Calculations on AgGaSeTe (P4/mmm, tetragonal) with PBE (remark: without LO-TO splitting) yield an ω_max(Γ) of 152 cm⁻¹.

With PBEsol, we obtain for Ti2HfCN2 (C2/c, monoclinic) a crystal density of 8.450 g/cm3, a mean nearest-neighbour (NN) spacing of 2.136 Å, an a-axis lattice constant of 5.332 Å, a unit-cell parameter b of 9.224 Å, a lattice constant c of 5.325 Å and a lattice angle β of the conventional cell of 109.4 °.

Experiment gives GaN (P63mc) a band gap of 3.42 eV (wurtzite, 300 K). With revPBE, we obtain for wurtzite GaN a computed direct band gap of 1.837 eV.

Calculations on ZrTi3NbN5 (I4mm, tetragonal) (-3% biaxial strain in the (001) plane) with PBE yield an a-axis lattice constant of 3.000 Å, a lattice constant c of 22.11 Å, a crystal density of 6.639 g/cm3, a mean nearest-neighbour (NN) spacing of 2.104 Å, a minimum first-shell distance around Ti of 2.052 Å and a maximum distance from Ti to its first-shell neighbors of 2.248 Å.

Calculations on OsRuAs4 (P2/m, monoclinic) with PET-MAD-S 1.6 (machine-learned potential) yield a bulk modulus of 154 GPa.

With r2SCAN, we obtain for SrPbTi2O6 (I4mm, tetragonal) (on the lattice of BaSrTi2O6) a mean nearest-neighbour (NN) spacing of 2.051 Å and a mean distance d_avg of the 12 nearest atoms from the Pb site of 2.814 Å.

With WC, we obtain for rutile-type ZrO2 (remark: doubtful: it includes the strain energy of another functional's geometry) a relative energy (fluorite-type polymorph taken as zero) of 34.81 meV per atom.

With PBEsol0, we obtain for Si3Ge2Sn (P3m1, trigonal) (+3.6% biaxial strain in the (0001) plane, other dimensions held) a computed band gap of 0.00 eV.

Calculations on PtAu (Pm-3m, cubic) with RPBE yield a density of states within about 0.2 eV of the Fermi energy of 0.774 states/eV per atom, a Fermi-surface average of v_F of 4.409 10⁵ m/s, a Hill shear modulus of 36.36 GPa, a Hill Young's modulus E_H of 102.1 GPa, an energy per atom referenced to the CuPt-type structure of 81.34 meV per atom and an isotropic Poisson ratio (VRH) of 0.404.

With PBE, we obtain for Ca2Hg2CTe (P-6, hexagonal) a crystal density of 6.992 g/cm3, a mean nearest-neighbour (NN) spacing of 2.822 Å, an a-axis lattice constant of 7.760 Å, a lattice constant c of 8.484 Å and a mean distance d_avg of the 9 nearest atoms from the Te site of 3.243 Å.

With PBEsol, we obtain for SnAu3 (I4/mmm) a θ_D from the mean sound velocity of 95.36 K.

Calculations on Tm3Mn3Sb4 (Fdd2, orthorhombic) with PBE yield a volume per atom of 23.1 A^3/atom.

Calculations on ordered In0.5Ga0.5P0.25Sb0.75 (Amm2, orthorhombic) (+1.6% biaxial strain in the (001) plane) with PBEsol yield an a-axis lattice constant of 4.426 Å, a unit-cell parameter b of 8.805 Å, a lattice constant c of 12.15 Å, a crystal density of 5.369 g/cm3, a mean nearest-neighbour (NN) spacing of 2.597 Å and a minimum first-shell distance around In of 2.650 Å.

With PBEsol, we obtain for TaNiSi2 (I4/mmm, tetragonal) a density of states within about 0.2 eV of the Fermi energy of 0.746 states/eV per atom and a Fermi-surface average of v_F of 3.007 10⁵ m/s.

Experiment gives unstrained GeSb4Te7 (hexagonal layered 12-layer stack, P-3m1) a = 4.24, c = 23.8 Å (powder X-ray diffraction). Experiment gives unstrained GeSb4Te7 (trigonal, P-3m1) a density of 6.503 g/cm³ (calculated from lattice parameters). Calculations on hexagonal GeSb4Te7 (+0.5% uniaxial strain along [0001]) with rev-vdW-DF2 yield an a-axis lattice constant of 4.304 Å, a lattice constant c of 23.74 Å, a crystal density of 6.333 g/cm3, a mean nearest-neighbour (NN) spacing of 3.033 Å, a minimum first-shell distance around Sb of 3.023 Å and a maximum distance from Sb to its first-shell neighbors of 3.196 Å.

With rev-vdW-DF2, we obtain for ReSSe (P6_3mc, hexagonal) (at 3 GPa) an a-axis lattice constant of 3.122 Å, a lattice constant c of 12.49 Å, a crystal density of 9.360 g/cm3, a mean nearest-neighbour (NN) spacing of 2.436 Å, a minimum first-shell distance around S of 2.367 Å and a maximum distance from S to its first-shell neighbors of 2.367 Å.

Calculations on Ta4Si3Ge (Pmmm) with PBEsol yield a density of states within about 0.2 eV of the Fermi energy of 0.417 states/eV per atom.

With vdW-DF-cx, we obtain for vacancy-ordered double perovskite Cs2SnCl6 (Fm-3m) (+1.2% biaxial strain in the (001) plane) a strain energy of 0.570 meV per atom and a ⟨σ_∥⟩ (tension positive) of 0.227 GPa.

In the lab, GeTe (Fm-3m) shows a volume of 26.81 Å³/atom (diffraction). Calculations on rock-salt GeTe with r2SCAN yield a volume per atom of 26.6 A^3/atom.

With MACE-MPA-0 (machine-learned potential), we obtain for TiTaCSi (R3m, rhombohedral) a bulk modulus of 166 GPa.

Calculations on rock-salt PbTe (+0.8% biaxial strain in the (111) plane) with PET-OMat-S (machine-learned potential) yield a strain energy of 0.639 meV per atom and a ⟨σ_∥⟩ (tension positive) of 0.348 GPa.

Calculations on ordered CsGeBr1.5I1.5 (Pmmm, orthorhombic) with PET-OMat-S (machine-learned potential) yield a formation energy per atom of -1.08 eV/atom.

With PBE, we obtain for BaPb3 (R-3m, rhombohedral) a density of states within about 0.4 eV of the Fermi energy of 0.515 states/eV per atom.

In the lab, unstrained MgO (Fm-3m) shows a shear modulus of 131 GPa and a Young's modulus of 310 GPa (ceramic, 298 K). With r2SCAN, we obtain for B4 MgO (on the lattice of ZnO) a Hill shear modulus of 54.59 GPa, a Hill Young's modulus E_H of 143.1 GPa, a C11 of 208.7 GPa, a C12 of 101.0 GPa and a C13 of 83.83 GPa.